DFT results

titanium dioxide (TiO₂) (Fd3̄m) by HSE06 hybrid DFT → cell volume per atom 23.9 A^3/atom; vs observed: TiO2 (P42/mnm): volume 10.41 Å³/atom (diffraction)
β-hafnium nitride bromide by r2SCAN meta-GGA → cell volume per atom 19.1 A^3/atom; vs observed: HfNBr (Pmmn): volume 21.12 Å³/atom (diffraction)
boron oxide (B₂O₃) (R3̄) by r2SCAN+rVV10 → cell volume per atom 10.2 A^3/atom; vs observed: B2O3 (P3121): volume 9.05 Å³/atom (diffraction)
BiSb₃Y₄ (Pm3̄m) by r2SCAN meta-GGA → cell volume per atom 30.3 A^3/atom
MgHf22MoO24N16 (Pmm2) by r2SCANh → cell volume per atom 13.8 A^3/atom
AgAlB₉La₂ (I4/mmm) by r2SCAN meta-GGA → cell volume per atom 12.4 A^3/atom
Ag₃Pd (Pmm2) by r2SCAN meta-GGA → cell volume per atom 16.6 A^3/atom
Mg₃Se₂Te (Cmcm) by r2SCAN+rVV10 → cell volume per atom 22.2 A^3/atom